rhombohedral ordered Cd0.4Zn0.6O (space group R3m) ((10-10) plane strained biaxially by +3%, remaining dimensions unchanged) was studied in CHGNet 0.3.0+D3(BJ) (machine-learned potential), where its strain energy equals 19.33 meV/atom and its average in-plane normal stress (+ tensile, − compressive) equals 7.002 GPa. Within MACE-MPA-0 (machine-learned potential), monoclinic Ni4Ag3In3 (space group P2/m) is found to have a formation enthalpy of 0.05 eV atom⁻¹. Within r²SCAN, MnGa4 (space group Im-3m) is found to have a largest local magnetic moment (spin contribution) of 1.901 μB. As measured, it has an ordered moment of 0.8 μB (for Mn, at 1.5 K, by neutron powder diffraction, on a polycrystal). monoclinic PdPt3SiGe3 (space group Pm) was studied in GGA-PBEsol, where its average DOS within approximately ±0.2 eV of the Fermi level equals 0.246 states/eV per atom. Within MS2, orthorhombic TiWSi2 (space group Pmm2) (remark: doubtful: it includes the strain energy of another functional's geometry) is found to have a formation enthalpy of -0.19 eV atom⁻¹. Within GGA-PBE, η-AuSn4 (space group Ccce) (constrained to the PtSn4 lattice) (remark: doubtful) is found to have an average DOS within approximately ±0.2 eV of the Fermi level of 0.442 states/eV per atom. Within GW (G0W0@PBE), anatase-type tin(IV) oxide is found to have a computed E_gap of 3.50 eV. Experimentally, SnO2 (phase not stated) has a band gap of 3.5 eV (before swift heavy ion irradiation). Within GGA-PBEsol, CuZnO2 (space group R-3m) is found to have a net magnetic moment μ of 0.25 μB per atom. Within r²SCAN, monoclinic CaMnGeO5 (space group C2/c) is found to have a largest local magnetic moment (spin contribution) of 2.870 μB. monoclinic ordered Ge0.5Si0.5O2 (space group P2_1/c) (uniaxial [001] strain of +0.75%) was studied in GGA-PBEsol, where its effective mass of electrons equals 0.35 m_0. tetragonal ordered GaAs0.2Sb0.8 (space group P4/mmm) was studied in PET-OMAD-S (machine-learned potential), where its volume per atom equals 21.8 Å³/atom. cubic perovskite lead metastannate was studied in GGA-PBE, where its volume per atom equals 14.0 Å³/atom. As measured, PbSnO3 (Fd-3m) has a volume of 15.39 Å³/atom (diffraction). Within GGA-PBEsol, cubic SrRuO3 (space group Pm-3m) (remark: doubtful) is found to have a largest local magnetic moment (spin contribution) of 0.852 μB. Experimentally, SrRuO3 (perovskite, Pnma) has an ordered moment of 1.4 μB (for Ru, neutron diffraction). Within GGA-PBE, Ba2TiPbO6 (space group Amm2) is found to have an effective mass of electrons of 0.57 m_0. Within revTPSS, hexagonal Ca2PBr (space group P-6m2) is found to have an orientationally averaged effective hole mass (harmonic average) of 0.936 m_0. Within WC, hexagonal carborundum (SiC) (space group P6_3/mmc) (remark: doubtful: it includes the strain energy of another functional's geometry) is found to have a total energy per atom referenced to the zinc-blende (B3) structure of 739.9 meV/atom. Within GGA-PBEsol, orthorhombic magnesium silicon nitride (uniaxial [010] strain of +2.4%) is found to have a lattice parameter along the a axis of 5.222 Å, a lattice parameter b of 6.627 Å, a length of lattice vector c of 4.961 Å, a calculated density of 3.111 g cm⁻³, an average nearest-neighbor distance of 1.832 Å and a smallest first-neighbour distance of nitrogen of 1.743 Å. When MgSiN2 (Pna21) is measured, a = 5.282, b = 6.459, c = 4.986 Å (293 K, powder XRD, on the paper's own axes). When unstrained MgSiN2 (Pna21) is measured, the density is 3140 kg/m³ (ceramic, 300 K). orthorhombic Cd2FeNiO5 (space group Ima2) was studied in PBE+U, where its volume per atom equals 12.4 Å³/atom. Within GGA-PBEsol, monoclinic H12CrP4Cl2I (space group C2/m) is found to have an average distance from the P site to its 3 nearest neighbors of 1.432 Å. θ-aluminum(III) oxide was studied in GGA-PBE, where its smallest first-neighbour distance of aluminum equals 1.771 Å and its maximum distance from Al to its first-shell neighbors equals 2.022 Å. cubic Mg4Cl5F3 (space group P-43m) was studied in r²SCAN, where its effective mass of electrons equals 0.38 m_0. orthorhombic Cr3CN2 (space group Immm) was studied in GGA-PBEsol, where its net magnetic moment μ equals 0.71 μB per atom. Within Stillinger-Weber (force field), cubic zinc monosulfide (-1.5% isotropic strain within the (001) plane) is found to have a volume per atom of 19.5 Å³/atom. Measurements on unstrained ZnS (F-43m) find a volume of 19.84 Å³/atom (diffraction). CuAu-I Ga0.5Al0.5As (-1% isotropic strain within the (001) plane) was studied in GFN1-xTB (tight binding), where its volume per atom equals 22.6 Å³/atom. Within PBE+D3(BJ), hexagonal InBNP (space group P-6m2) (at p = 1 GPa) is found to have a lattice parameter along the a axis of 3.413 Å, a length of lattice vector c of 6.475 Å, a calculated density of 4.338 g cm⁻³, an average nearest-neighbor distance of 1.970 Å and an average distance from the In site to its 3 nearest neighbors of 1.970 Å. Within GGA-PBEsol, InTe (space group I4/mcm) (+3% biaxial strain in the (001) plane, other dimensions held) (remark: without LO-TO splitting) is found to have an ω_max(Γ) of 180 1/cm. tetragonal ordered Sn0.5Ge0.5Te (space group P4/mmm) (+2% isotropic strain within the (100) plane) was studied in GGA-PBEsol, where its volume per atom equals 29.3 Å³/atom. Within GGA-PBEsol, rhombohedral Al2RuFeO6 (space group R3) (+1.5% isotropic strain within the (0001) plane) (remark: doubtful) is found to have a strain perpendicular to the (0001) plane of -1.317 %. Within MACE-MPA-0 (machine-learned potential), HgCdSeTe (space group P3m1) is found to have a C44 of 11.17 GPa, a ν_VRH of 0.342, a longitudinal wave speed cL in a polycrystal of 2.899 km/s, a vt (polycrystal) of 1.422 km/s and a θD from the mean sound velocity of 147.3 K. wurtzite zinc telluride (space group P6_3mc) (+1.5% isotropic strain within the (0001) plane) was studied in PBE0@PBE, where its computed minimum direct band gap equals 2.867 eV. When ZnTe (P63mc) is measured, the band gap is 2.3 eV (nanostructure, micro-photoluminescence of single nanowires at room temperature). Within SevenNet-l3i5 (machine-learned potential), SnSi3O8 (space group Immm) is found to have a formation enthalpy of -2.25 eV atom⁻¹. orthorhombic NaY2CuS4 (space group Cmcm) (uniaxial [001] strain of +1.5%) was studied in MACE-MPA-0+D3(BJ) (machine-learned potential), where its volume per atom equals 21.0 Å³/atom.